{"compound": "InGaAl2N4", "space_group": "No. 166", "system": "at 10 GPa", "method": "HSE", "computed Eg^dir [eV]": 4.142}
{"compound": "GaSeH", "space_group": "No. 1", "method": "GW (G₀W₀@HSE06)", "computed Eg^dir [eV]": 3.198}
{"compound": "Ca2AuP", "space_group": "No. 225", "method": "GGA-PBEsol", "bulk modulus [GPa]": 61}
{"compound": "10H-ZnS", "system": "-2.4% (0001) biaxial strain", "method": "GGA-PBEsol", "lowest zone-centre optic mode frequency (negative when imaginary) [1/cm]": 26.74, "orientationally averaged electronic relative permittivity εr,∞": 6.105, "polarization-averaged long-wavelength refractive index": 2.471, "ne − no": 0.052, "measured": "unstrained ZnS (wurtzite, P63mc): size of the birefringence 0.02; unstrained ZnS (zincblende, F-43m): electronic permittivity 5.14; unstrained ZnS (β, F-43m): refractive index 2.3 (300 K)"}
{"compound": "MgRuRhSi", "space_group": "No. 216", "method": "GGA-PBEsol", "remark": "without LO-TO splitting", "maximum zone-center phonon frequency (no LO-TO splitting) [1/cm]": 367}
{"compound": "BeCdSe2", "space_group": "No. 8", "method": "GGA-PBEsol", "enthalpy of formation [eV/atom]": -0.6}
{"compound": "NiO", "space_group": "R-3m", "system": "-1.5% uniaxial strain along [11-20]", "method": "GGA-PBEsol", "magnetic moment per atom [Bohr magnetons per atom]": 0.0}
{"compound": "Zn6S3Se2Te", "space_group": "No. 156", "system": "+1.5% (0001) biaxial strain, out-of-plane dimension fixed", "method": "SevenNet-l3i5+D3(BJ) (machine-learned potential)", "remark": "without LO-TO splitting", "maximum zone-center phonon frequency (no LO-TO splitting) [1/cm]": 305}
{"compound": "NbWMo", "space_group": "No. 156", "method": "GGA-PBEsol", "resistivity–mean free path product in the basal plane [10⁻¹⁶ Ω m²]": 7.430, "product of resistivity and electron mean free path along the c direction [10⁻¹⁶ Ω m²]": 7.205}
{"compound": "Sc3CuGa5", "space_group": "P-62m", "method": "HSE", "average volume per atom [Å3/atom]": 17}
{"compound": "TeO3", "space_group": "No. 167", "system": "-2% (0001) biaxial strain", "method": "LDA", "computed band gap [eV]": 1.7, "measured": "unstrained TeO3 (VF3-type rhombohedral (phase I, beta-TeO3), R-3c): band gap 3.25 eV (powder)"}
{"compound": "Zr4GaZnC2", "space_group": "No. 187", "method": "HSE", "average volume per atom [Å3/atom]": 17}
{"compound": "Sc3Y2GaN6", "space_group": "No. 187", "method": "vdW-DF2", "remark": "doubtful: it includes the strain energy of another functional's geometry", "enthalpy of formation [eV/atom]": -1.7}
{"compound": "Ca2AgAs", "space_group": "No. 225", "method": "HSE", "remark": "doubtful: the k-points may have missed a band edge, or a crossing of bands", "computed Eg^dir [eV]": 0.327}
{"compound": "MgSc2CSb", "space_group": "No. 123", "method": "optB86b-vdW", "average DOS within approximately ±0.2 eV of the Fermi level [states/eV per atom]": 0.402}
{"compound": "Ra2ZnF6", "space_group": "No. 164", "method": "PET-MAD-S 1.6 (machine-learned potential)", "bulk modulus [GPa]": 70}